First-principles data

[r²SCAN] Ac2HgCdIn2Ga4 [P-4m2]: net magnetization = 0.0 μ_B/atom
[r2SCAN+rVV10] Cs2TlInCl6 [P21/c]: mass density = 4.03 g/cc, energy above the convex hull of competing phases = 14 meV/atom, cohesive energy Ec = 3.27 eV atom⁻¹
[r2SCAN+rVV10 with independent particles and HSE06's gap] NaGaTe2 [I4/mcm]: IPA optical dielectric constant = 8.34, polarization anisotropy of the absorption onset = 0.16 eV, theoretical maximum solar cell efficiency for a film 500 nm thick = 6.3 %, α(589 nm) = 0.26 per μm
[r²SCAN] defect stannite ZnGa2Se4 [I-42m]: mass density = 5.14 g/cc, energy above the convex hull of competing phases = 8 meV/atom, cohesive energy Ec = 3.23 eV atom⁻¹; vs measured: ZnGa2Se4 (defect chalcopyrite, I-4): density = 5.21 g/cm³ (structure type marked uncertain)
[r2SCAN+rVV10] PbCrO4 [I41/amd]: net magnetization = 0.0 μ_B/atom
[r²SCAN] NaSrP [P4/nmm]: mass density = 3.06 g/cc, energy above the convex hull of competing phases = 26 meV/atom, cohesive energy Ec = 3.05 eV atom⁻¹
[r²SCAN] MgNiCu4H4 [Cmmm]: mass density = 6.83 g/cc, cohesive energy Ec = 3.04 eV atom⁻¹, density of states at the Fermi level = 0.176 per eV per atom
[r²SCAN] PrPd2H2 [P6/mmm] (remark: 4f moments left out): net magnetization = 0.0 μ_B/atom
[r2SCAN+rVV10] Na3AsS3 [P2_13]: static dielectric constant κ = 9
[r²SCAN] Cu2HfTe3 [C2/m]: volume per atom = 25 Å3/atom; vs measured: volume = 24.42 Å³/atom (diffraction)
[r²SCAN] MgBi [P4/nmm]: net magnetization = 0.0 μ_B/atom
[r²SCAN] alpha-TiNBr: static dielectric constant κ = 38
[r²SCAN] ReAl4 [Im-3m]: net magnetization = 0.0 μ_B/atom
[r2SCAN+rVV10] Na2ZnCl4 [I-42m]: net magnetization = 0.0 μ_B/atom
[r²SCAN] KPtAuO4 [Pnma]: net magnetization = 0.0 μ_B/atom
[r²SCAN] CaPtZn2Ge [I4mm]: width of the photon-energy range with indefinite permittivity = 0.00 eV, C*ab = 5, CIE 1976 lightness (L*) = 79, CIELAB a* = 1, CIELAB b* = -5, lowest principal plasma energy = 4.96 eV
[HSE06] chalcopyrite CuBSe2 [I-42d]: calculated minimum direct band gap = 2.39 eV
[a learned potential, quasi-harmonic to first order, on a structure that the potential relaxed and DFT didn't] Mg2CoMoO6 [R3]: MLIP-predicted c-axis CTE at 300 K = 10.6 10⁻⁶/K
[r2SCAN+rVV10] TlScSe2 [R-3m]: mass density = 6.59 g/cc, cohesive energy Ec = 4.45 eV atom⁻¹
[HSE06] Na2CuP [Cmcm]: calculated bandgap = 1.3 eV
[Boltzmann equation in PET-MAD, on a structure that the potential relaxed and DFT didn't] Y8O8TeS3 [P-3m1], temperature: 300: wave-like tunneling fraction of κL at 300 K from the Boltzmann transport equation with a machine learning potential = 2 %, relative weight of the four-phonon channel in the scattering of phonons that carry heat, from MLIP-based Boltzmann transport at 300 K = 3 %, Λ at κ_cum/κL = 0.5 (MLP-based phonon BTE, 300 K) = 32.0 nm
[r²SCAN] K4NaNb3O10 [Cm]: volume per atom = 17 Å3/atom
[r²SCAN] ScNi2Al5 [I4/mmm]: mass density = 4.25 g/cc, energy above the convex hull of competing phases = 33 meV/atom, cohesive energy Ec = 4.48 eV atom⁻¹, density of states at the Fermi level = 0.37 per eV per atom
[r2SCAN+rVV10] WS2 [P31m]: net magnetization = 0.0 μ_B/atom